{"formula": "tetragonal La₃Si₂N₃O₄", "sg": "I4̄m2", "case": "neutral copper interstitial, 60-atom cell", "xc": "SG4", "calculated largest energy gap near the Fermi level [eV]": 1.194, "calculated energy separation between the highest filled and lowest empty states [eV]": 0.000}
{"formula": "chalcopyrite CuGaSe2", "sg": "I-42d", "case": "B substituting for Ga, 1 in 10", "xc": "DFT-r2SCAN", "calculated largest energy gap near the Fermi level [eV]": 0.680, "calculated energy separation between the highest filled and lowest empty states [eV]": 0.680, "measured": "undoped CuGaSe2 (I-42d): band gap 1.68 eV (bulk)"}
{"formula": "BaMg2P2O8", "sg": "R-3", "xc": "DFT-PBEsol", "calculated largest energy gap near the Fermi level [eV]": 5.490, "calculated energy separation between the highest filled and lowest empty states [eV]": 5.490}
{"formula": "CdZn2O3", "sg": "Pm", "case": "neutral O vacancy (site 1 of 6), 24-atom cell", "xc": "DFT-HSE06", "calculated largest energy gap near the Fermi level [eV]": 1.929, "calculated energy separation between the highest filled and lowest empty states [eV]": 1.929}
{"formula": "AlB2As3", "sg": "I-4m2", "case": "Cd substituting for Al, 1 in 9", "xc": "MS0", "calculated largest energy gap near the Fermi level [eV]": 0.766, "calculated energy separation between the highest filled and lowest empty states [eV]": 0.000}
{"formula": "Ca3Al2O6", "sg": "I4/mmm", "xc": "DFT (LDA)", "calculated largest energy gap near the Fermi level [eV]": 2.504, "calculated energy separation between the highest filled and lowest empty states [eV]": 2.504}
{"formula": "Ruddlesden-Popper K₃Ni₂F₇", "xc": "DD-r2SCANH", "remark": "not the ground state", "calculated largest energy gap near the Fermi level [eV]": 9.646, "calculated energy separation between the highest filled and lowest empty states [eV]": 9.646, "maximum local spin moment [μB]": 1.859}
{"formula": "orthorhombic In₃Al₄N₇", "sg": "Imm2", "case": "carbon substitutional on nitrogen (next to 3 Al and 1 In), 1 in 14", "xc": "r2SCAN+D3(BJ)", "calculated largest energy gap near the Fermi level [eV]": 0.881, "calculated energy separation between the highest filled and lowest empty states [eV]": 0.063}
{"formula": "trigonal Ga₇AlP₄As₄", "sg": "P3m1", "xc": "DFT-r2SCAN", "calculated largest energy gap near the Fermi level [eV]": 1.285, "calculated energy separation between the highest filled and lowest empty states [eV]": 1.285}
{"formula": "monoclinic CsNaHgTe₂", "sg": "C2/m", "xc": "mTASK", "calculated largest energy gap near the Fermi level [eV]": 3.044, "calculated energy separation between the highest filled and lowest empty states [eV]": 3.044}
{"formula": "Ag2CdGeS4", "sg": "Pna21", "case": "Sn substituting for Ge, 1 in 4", "xc": "DFT-PBEsol", "calculated largest energy gap near the Fermi level [eV]": 0.622, "calculated energy separation between the highest filled and lowest empty states [eV]": 0.622, "measured": "undoped Ag2CdGeS4 (Pna21): band gap 2.32 eV (UV/vis/NIR diffuse reflectance)"}
{"formula": "Cs2TaOCl5", "sg": "I4mm", "case": "neutral O vacancy, 36-atom cell", "xc": "DFT-r2SCAN", "remark": "doubtful: the moment doesn't fit the electron count, so bands are partly filled on this k-mesh", "calculated largest energy gap near the Fermi level [eV]": 2.954, "calculated energy separation between the highest filled and lowest empty states [eV]": 0.000}
{"formula": "rhombohedral MnB₂GeO₆", "sg": "R3̄", "case": "silicon substitutional on boron, 1 in 8", "xc": "B3LYP", "remark": "doubtful", "calculated largest energy gap near the Fermi level [eV]": 1.848}
{"formula": "TaMo₃ReS₁₀", "case": "indium substitutional on molybdenum (site 3 of 3) in a sheet, 1 in 6", "xc": "HISS", "remark": "doubtful: a hybrid seldom loses a moment, so this one has probably kept a false state from its start", "calculated largest energy gap near the Fermi level [eV]": 0.444, "calculated energy separation between the highest filled and lowest empty states [eV]": 0.000, "total magnetization of the cell [μB]": 0.000, "maximum local spin moment [μB]": 0.542}
{"formula": "trigonal KAgRuF₆", "sg": "P312", "case": "neutral native potassium interstitial, 27-atom cell", "xc": "DFT-PBEsol", "calculated largest energy gap near the Fermi level [eV]": 1.562, "calculated energy separation between the highest filled and lowest empty states [eV]": 0.000}
{"formula": "delafossite AgAlO2", "sg": "R-3m", "case": "Hg substituting for Ag, 1 in 7", "xc": "DFT-HSE06", "calculated largest energy gap near the Fermi level [eV]": 1.382, "calculated energy separation between the highest filled and lowest empty states [eV]": 0.000, "measured": "undoped AgAlO2 (3-layer polytype, R-3m): band gap 3.2 eV (powder, diffuse reflectance)"}
{"formula": "tetragonal AgAlSiO₄", "sg": "I4̄", "xc": "DFT-HSE06", "calculated largest energy gap near the Fermi level [eV]": 4.061, "calculated energy separation between the highest filled and lowest empty states [eV]": 4.061}
{"formula": "rhombohedral KTlO₂", "sg": "R3̄m", "xc": "PBE0", "calculated largest energy gap near the Fermi level [eV]": 2.860, "calculated energy separation between the highest filled and lowest empty states [eV]": 2.860}
{"formula": "orthorhombic GaAl₇N₈", "sg": "Amm2", "case": "neutral gallium vacancy, 64-atom cell", "xc": "DFT-HSE06", "remark": "doubtful: the run may have ended in a false, metastable or unconverged electronic or spin state", "calculated largest energy gap near the Fermi level [eV]": 4.038}
{"formula": "monoclinic Sr₂AuBiO₆", "sg": "C2/m", "case": "neutral gold vacancy, 50-atom cell", "xc": "DSH", "calculated largest energy gap near the Fermi level [eV]": 1.889, "calculated energy separation between the highest filled and lowest empty states [eV]": 1.135, "total magnetization of the cell [μB]": 3, "maximum local spin moment [μB]": 0.767}
{"formula": "monoclinic MgZn₆O₇", "sg": "Cm", "case": "neutral hydrogen interstitial, 28-atom cell", "xc": "DFT-HSE06", "calculated largest energy gap near the Fermi level [eV]": 2.325, "calculated energy separation between the highest filled and lowest empty states [eV]": 0.000}
{"formula": "Cs2GeSe4", "sg": "P-1", "case": "neutral Cs vacancy (site 1 of 2), 28-atom cell", "xc": "MVS", "calculated largest energy gap near the Fermi level [eV]": 2.553, "calculated energy separation between the highest filled and lowest empty states [eV]": 0.000}
{"formula": "cubic Mg₃CdS₄", "sg": "P4̄3m", "case": "mercury substitutional on cadmium, 1 in 8", "xc": "M06-2X", "calculated largest energy gap near the Fermi level [eV]": 5.849, "calculated energy separation between the highest filled and lowest empty states [eV]": 5.849}
{"formula": "monoclinic Zn₃GeTe₂F₆", "sg": "C2", "case": "bismuth substitutional on tellurium, 12.5% Bi", "xc": "DFT-HSE06", "remark": "doubtful", "calculated largest energy gap near the Fermi level [eV]": 0.872}